First-principles data

* Y3BiO4SeS in #38: DFT-PBEsol ε(0) 49
* AlN (10-10) surface, film thickness 13.6 Å: DFT (r2SCAN) average nearest-neighbour interatomic distance 1.845 Å, film thickness (nucleus to nucleus) 11.55 Å, shortest interatomic contact 1.760 Å
* Ti2Si3C5 in #156, neutral Li_i center, periodic cell with 30 atoms: DFT (r2SCAN) largest displacement of a host atom 1.034 Å
* Cu3Au-type ZrIr3 (111) surface, film thickness 6.9 Å: BLYP (remark: doubtful: it includes the strain energy of another functional's geometry) E_surf 2.0 J m⁻²
* PdSeS in P21/c, (001) surface, 11.4 Å film: SCAN (remark: doubtful: it includes the strain energy of another functional's geometry) E_surf 0.8 J m⁻²
* Fe3Pt3SbAs2 in #189: DFT (r2SCAN) D(E) averaged from about 0.4 eV below to about 0.4 eV above E_F 0.672 states/eV per atom, spin polarisation near the Fermi level -44.69 %, largest local spin magnetic moment μ_spin 3.010 μ_B
* TaAs in P63/mmc: DFT-PBE D(E) averaged from about 0.4 eV below to about 0.4 eV above E_F 0.326 states/eV per atom
* CuSn4 (110) surface in #68, film thickness 8.3 Å: DFT (LDA) (remark: doubtful) D(E) averaged from about 0.2 eV below to about 0.2 eV above E_F 0.404 states/eV per atom
* ZrWC2 (11-20) surface in #187, film thickness 6.2 Å: DFT-PBEsol D(E) averaged from about 0.2 eV below to about 0.2 eV above E_F 0.571 states/eV per atom
* ScCuSi in #189: PET-OMAD-S (machine-learned potential) enthalpy of formation -0.7 eV atom⁻¹
* TiTaSi4 (110) surface in #22, film thickness 6.2 Å: DFT-PBEsol E_surf 2.7 J m⁻²
* Mg5ZnO6 in C2/m, neutral O vacancy (next to 5 Mg and 1 Zn), 36-atom cell: r2SCAN0 computed largest E_g near the Fermi energy 4.813 eV, computed HOMO-LUMO gap 4.813 eV
* NiAs-type CrSb (11-20) surface, film thickness 8.0 Å: DFT-PBE E_surf 1.0 J m⁻²
* cubic Ag2O: DFT-PBE enthalpy of formation -0.1 eV atom⁻¹; vs experiment: formation enthalpy = -31 kJ/mol (298 K, Kubaschewski thermochemical tables)
* Ba2ZnCdO2Se2 in Pm: DFT (r2SCAN) orientationally averaged effective hole mass (harmonic average) 0.556 mₑ
* Sc3AlN4 in R-3m, Hg substituting for Al, 1 in 4: DFT-PBEsol energy of substitution 6.8 eV
* NbS2 in R-3m, sheet, 2 layers: LDA+SOC D(E) averaged from about 0.2 eV below to about 0.2 eV above E_F 0.582 states/eV per atom
* MgCd2ZnS4 in P3m1: DFT-PBE conduction-band effective mass 0.17 mₑ
* FeCoNi (11-20) surface in #156, film thickness 5.0 Å: PW91 workfunction 4.0 eV
* InGaSe2 in #8, sheet, number of layers: 3: HSE06@PBE computed direct gap E_g,dir 1.573 eV
* Pb4TeS2Se in Pmmm: DFT (r2SCAN) enthalpy of formation -0.6 eV atom⁻¹
* Li2Fe2PAs in #99, Se_P center, 1-in-4 replacement: DFT-PBE energy of substitution 0.4 eV
* NiMoP2 in P63/mmc, (11-20) surface, 6.6 Å film: DFT (r2SCAN) (remark: doubtful: it includes the strain energy of another functional's geometry) E_surf 2.1 J m⁻²
* Au (111) surface, film thickness 18.8 Å: EAM (force field) E_surf 0.8 J m⁻²; vs experiment: Au (fcc, Fm-3m): mean surface energy = 1.4 J/m²